According to PET-OMat-S (machine-learned potential), K2PtC2 in P-3m1 (+4.5% biaxial strain in the (11-20) plane) (remark: without LO-TO splitting) has an ω_max(Γ) of 1696 cm-1. In the lab, unstrained K2PtC2 (P-3m1) shows a highest zone-centre phonon of 1840 cm⁻¹ (powder, Raman).
At the GFN1-xTB (tight binding) level, wurtzite CGe (initial structure: wurtzite) shows a volume of 12.4 Å³ per atom.
According to DFT (PBE), Ge3MnNi4 in I4/mmm, no. 139 (remark: doubtful) has a density of states within about 0.2 eV of the Fermi energy of 1.175 states/eV per atom.
According to DFT (PBE), NbO4V in Cmmm, no. 65 has a magnetic moment of 0.32 Bohr magnetons per atom.
At the DFT (PBE) level, GeMg2O6Ti in R3, no. 146 (+1% biaxial strain parallel to (0001), zero out-of-plane strain) shows a m_e* of 1.32 m0.
At the DFT (PBEsol) level, Sr2InVO6 in Fm-3m shows a calculated E_gap of 1.65 eV.
According to DFT (PBEsol), SiC in P63/mmc (at 10 GPa) has a density of states within about 0.2 eV of the Fermi energy of 0.103 states/eV per atom and a ΔH relative to the zinc blende (B3) phase of 586.9 meV/atom.
According to PBE+D3(BJ), MoS2Te2W in P-6m2, no. 187 (-1% [0001] uniaxial strain) has a volume of 20.2 Å³ per atom.
At the AM05 level, BiNbO6Sr2 in Amm2, no. 38 shows a volume of 23.2 Å³ per atom.
At the SevenNet-0 (machine-learned potential) level, a sheet of CoCl2 (+2% uniaxial strain along a shortest lattice vector) shows a strain-induced change in total energy of 1.602 meV/atom and an in-plane uniaxial stress (+ tensile, − compressive) of 0.708 N/m.
According to DFT (PBEsol), Al2GaN3 in P63mc, no. 186 has a configurational energy relative to the ordered P3m1 structure containing 17% unlike pairs of 1.077 meV/atom.
According to PBE+D4, Al2PAs in R3m (-1.5% uniaxial strain along [1-100]) has a calculated E_gap of 1.26 eV.
At the DFT (PBE) level, Heusler Co2GeMn shows a lowest zone-center optical phonon frequency (negative if imaginary) of 211.6 cm-1.
At the DFT (PBEsol) level, AlAs6Ga7Sb2 in R3, no. 146 shows a formation enthalpy of -0.16 eV atom⁻¹.
According to DFT-LDA, alpha-Ti in P63/mmc (remark: without LO-TO splitting) has an ω_max(Γ) of 211 cm-1.
At the DFT (PBE) level, Sn3GeSi2N8 in Pm (-1% biaxial strain in the (001) plane) shows a strain-induced change in total energy of 2.138 meV/atom and an avg. in-plane stress (+ = tension) of -2.340 GPa.